Simulation summary

[r2SCAN] BaPd(IO3)4 [P1]: calculated least direct gap = 2.41 eV; vs experiment: band gap 1.97 eV (UV-vis diffuse reflectance)